{"compound": "α-silicon nitride", "system": "Al atom occupying a Si lattice site (site 1 of 2), 1/12 substitution", "method": "DFT-PBE", "substitution energy [eV]": 1.55}
{"compound": "In2GaAlN4", "space_group": "I-4, No. 82", "system": "neutral In antisite on the Al site, in-plane strain: +1.5% biaxial, plane: (001), cell size: 32 atoms, μ_i = μ_i(pure element)", "method": "PBE+D3", "remark": "doubtful: it includes the strain energy of another functional's geometry", "formation energy [eV]": 3.67}
{"compound": "magnesium acetylide(0 0 1) surface", "space_group": "I4/mmm, No. 139", "system": "film 14.1 angstroms in thickness", "method": "DFT-PBE", "surface energy [J/m2]": 1.01}
{"compound": "Al4SbAs3", "space_group": "P-43m, No. 215", "method": "rSCAN", "electron effective mass [m_e]": 0.19}
{"compound": "chalcostibite CuSbS2", "space_group": "Pnma", "system": "(100) surface, 6.0 Å film", "method": "DFT (r2SCAN)", "mean distance to the nearest neighbour [Å]": 2.361, "distance between the film's outermost nuclei [Å]": 4.477, "shortest distance between two atoms [Å]": 2.191}
{"compound": "rock-salt ZrN", "space_group": "Fm-3m", "system": "(110) surface, 4.8 Å film", "method": "DFT-PBEsol", "computed band gap [eV]": 0.00, "experimental value": "bulk ZrN (NaCl type, Fm-3m): band gap 0 eV (a metal, no gap)"}
{"compound": "Pb3S2Se", "space_group": "P-3m1, No. 164", "method": "DFT (LDA)", "lattice constant a [Å]": 4.173, "lattice constant c [Å]": 10.21, "density [g/cm³]": 8.243, "mean distance to the nearest neighbour [Å]": 2.937, "shortest distance between two atoms [Å]": 2.924}
{"compound": "germanium disulfide", "space_group": "P42/nmc, No. 137", "system": "freestanding sheet, 1-layer slab", "method": "DFT (LDA)", "computed band gap [eV]": 1.52, "experimental value": "bulk GeS2 (phase not stated): band gap 3.4 eV"}
{"compound": "CsK2Na", "space_group": "P4/mmm, No. 123", "method": "DFT-PBE", "formation energy [eV/atom]": 0.02}
{"compound": "GeSiO4(0 0 1) surface", "space_group": "C2, No. 5", "system": "film 6.3 angstroms in thickness", "method": "DFT-PBEsol", "electron affinity [eV]": 5.22}
{"compound": "CuFeHf2O6", "space_group": "R3", "system": "neutral O vacancy (3-fold site), 40-atom cell, from the pure elements", "method": "DFT-PBE", "formation energy [eV]": 4.39}
{"compound": "SnPbSTe(11-20) surface", "space_group": "R3m, No. 160", "system": "film 6.6 angstroms in thickness", "method": "HSEsol", "computed band gap [eV]": 0.78}
{"compound": "wurtzite cadmium oxide(11-20) surface", "system": "film 7.3 angstroms in thickness", "method": "DFT (r2SCAN)", "electron affinity [eV]": 5.04}
{"compound": "NaBiSe2", "space_group": "R3m", "method": "PET-OMat-S (machine-learned potential)", "volume [Å³/atom]": 36.3}
{"compound": "silver chloride", "space_group": "Immm, No. 71", "system": "neutral Cl vacancy, 32-atom simulation cell, +3% equibiaxial strain parallel to (110)", "method": "DFT-PBE", "mean outward shift of the defect site's first shell of neighbours [Å]": -0.736, "largest shift of a host atom [Å]": 0.767}
{"compound": "ZrNiGe2(1 0 0) surface", "space_group": "Pmn21, No. 31", "system": "film 5.9 angstroms in thickness", "method": "DFT (LDA)", "work function [eV]": 4.36}
{"compound": "CdZnSe2", "space_group": "P3m1", "method": "vdW-DF2", "computed smallest direct gap [eV]": 0.229, "experimental value": "CdZnSe2 (alloy, F-43m): band gap 2.1 eV (experimental value quoted from Adachi's 2009 compilation)"}
{"compound": "dimanganese antimonide(1 0 0) surface", "space_group": "P4/nmm, No. 129", "system": "film 7.7 angstroms in thickness", "method": "DFT (LDA)", "remark": "not the ground state", "density of states within about 0.2 eV of the Fermi level [states/eV per atom]": 0.945, "spin polarisation near the Fermi level [%]": -15.84, "largest spin moment on one atom [μB]": 3.571}
{"compound": "copper", "system": "film, in (001) orientation,, film thickness ~11 Å", "method": "optB86b-vdW", "work function [eV]": 4.66}
{"compound": "La2Y2Lu2O9", "space_group": "P3m1, No. 156", "system": "neutral O vacancy (next to 3 La, 3 Lu and 6 O), 45-atom cell, chemical potentials of the pure elements", "method": "DFT-PBE", "formation energy [eV]": 6.08}
{"compound": "GaInN2(10-10) surface", "space_group": "R-3m, No. 166", "system": "film 4.5 angstroms in thickness", "method": "DFT-PBEsol", "mean distance to the nearest neighbour [Å]": 1.977, "distance between the film's outermost nuclei [Å]": 4.518, "shortest distance between two atoms [Å]": 1.782}
{"compound": "calcium zirconate", "space_group": "P3m1, No. 156", "system": "Lu atom occupying a Zr lattice site, at a (0001) biaxial strain of +2% (ordered structure's axes), site fraction 1/6", "method": "DFT-PBE", "net spin moment of the cell [μB]": 0.999, "largest spin moment on one atom [μB]": 0.106}
{"compound": "PdNiGe2(0 1 0) surface", "space_group": "Pmc21, No. 26", "system": "film 18.0 angstroms in thickness", "method": "DFT (r2SCAN)", "density of states within about 0.2 eV of the Fermi level [states/eV per atom]": 0.392}
{"compound": "CaMgGe2Si2", "space_group": "R3m, No. 160", "system": "Sn atom occupying a Ge lattice site (site 2 of 2), 1/8 substitution", "method": "DFT-PBEsol", "lattice constant a [Å]": 3.871, "lattice constant c [Å]": 29.68, "mean distance from the doped site to its 3 nearest neighbours [Å]": 2.614, "change in volume per atom [%]": 2.088}